Simulation summary

compound	space group	case	functional	remark	result	experiment
Sn2PtS3Se3	Cm	+2.4% biaxial strain in the (001) plane, other dimensions held	r2SCAN+rVV10	-	nearest-neighbor distance averaged over all atoms 2.546 Å; minimum first-shell distance around Se 2.524 Å; first-shell Se bond distance (max.) 2.715 Å	-
AgInO	#12	-	DFT (PBEsol)	-	average volume per atom 18 Å³ per atom	-
ordered Hf0.25Zr0.75O2	#1	[001] axis strained uniaxially by +3%	HSE06@PBE	-	calculated Eg 5.7 eV	-
Pt3TiS6Se2	#156	-	DFT (PBEsol)	doubtful	D(E) averaged from about 0.4 eV below to about 0.4 eV above EF 0.231 states/eV per atom	-
AgMn3N	#115	-	DFT (PBE)	-	average volume per atom 12 Å³ per atom	AgMn3N (Pm-3m): volume = 12.99 Å³/atom (diffraction)
Ge9SnSi2	#8	-	PET-OMat-S (machine-learned potential)	-	average volume per atom 24 Å³ per atom	-
Mg3CdO4	Pm-3m	+2% biaxial strain in the (110) plane, other dimensions held	hybrid DFT (HSE06)	-	calculated Eg 2.5 eV	-
ordered Ta0.5Nb0.5Sb	#7	-	DFT (PBEsol)	-	lowest zone-centre optic mode frequency (negative when imaginary) 71.48 cm^-1	-
NbAlPb2O6	#25	-	HSE06@PBE	-	calculated minimum vertical band gap 2.714 eV	-
ordered InGa0.5Al0.5O3	#146	at p = 7.5 GPa	PBE0	-	calculated minimum vertical band gap 4.572 eV	-
ordered Sc0.5In0.5N	#160	-	DFT (PBE)	-	Debye characteristic temperature from elastic data 406.9 K	-
ordered W0.5Mo0.5Te2	-	two-dimensional structure, ε_biax = +2.4% in plane	HSE06@PBE	-	EA 3.5 eV	-